formula; symmetry; case; theory; formation energy from the elements [eV per atom]; experimental value
RbLiTeO3; R3m; -; r²SCAN; -1.6; -
SmBiB2O6; P-1; -; r²SCAN; -2.6; -
CuAuSn2 intermetallic; P-3m1; -; r²SCAN; -0.1; -
TeS7; Cm; -; r²SCAN; 0.0; -
CsNaHfF6 (cesium sodium hafnium fluoride); Pnma; -; r2SCAN+rVV10; -3.7; -
monoclinic K2SnCl6; -; -; r2SCAN+rVV10; -1.8; K2SnCl6 (Fm-3m): formation enthalpy -1477 kJ/mol (298 K)
SrTa2Cl12 (strontium tantalum chloride); P4/nbm; -; r2SCAN+rVV10; -1.9; -
NbReO6; I4; -; r2SCAN+rVV10; -2.2; -
KNa3Be2I8 (potassium sodium beryllium iodide); Pmc21; -; r2SCAN+rVV10; -1.1; -
InTi4N3 (indium titanium nitride); P63/mmc; -; PBEsol; -1.6; -
AgTi2(AsO4)3; R-3c; -; r²SCAN; -1.9; -
AgTmGe2Se4; Cm; -; r2SCAN+rVV10; -0.8; -
SeO2; P212121; -; r²SCAN; -0.7; SeO2 (P42/mbc): formation enthalpy -230 kJ/mol (298 K)
thorite (ThSiO4); -; -; r²SCAN; -3.6; formation enthalpy -2144 kJ/mol (powder, 298 K, oxide melt solution calorimetry)
LiLa3I4; P3m1; -; r2SCAN+rVV10; -1.3; -
BaZn2Ge2 (barium zinc germanide); I4/mmm; -; r²SCAN; -0.4; -
Ba2MgF6 (barium magnesium fluoride); I4/mmm; -; r2SCAN+rVV10; -4.1; -
RbClO3; R3m; -; r²SCAN; -0.8; formation enthalpy -0.814 eV/atom (298 K)
LiGeI3; Cm; -; r²SCAN; -0.7; -
Cs2SrPbF6 (cesium strontium lead fluoride); I4/m; -; r2SCAN+rVV10; -3.2; -
RaGe2Br6; R32; -; r2SCAN+rVV10; -1.1; -
NaBeBO3; P63/m; -; r²SCAN; -2.6; -
Be2PdS3; P42/mmc; -; r²SCAN; -0.9; -
Rh2SiP; P21/m; -; PBEsol; -0.8; -
SnSe (tin selenide); Pmn21; -; r²SCAN; -0.4; SnSe (Pnma): formation enthalpy -83.27 kJ/mol, or -0.4315 eV/atom (298 K, Knudsen effusion mass spectrometry)
CeP2O7; Pca21; -; r²SCAN; -2.8; -
Ba2Hg17 intermetallic; R-3m; without spin polarization; r²SCAN; -0.2; -
Sb2Te; C2/c; -; r2SCAN+D4; 0.0; -
RbLiSO4; I-4; -; HSE06; -1.9; -
ZrNb intermetallic; Pm-3m; -; r²SCAN; 0.2; -
KNaCa2(CO3)2F2; P-3m1; -; r²SCAN; -2.5; -
Ba2HgTeF4; P3m1; -; rev-vdW-DF2; -2.9; -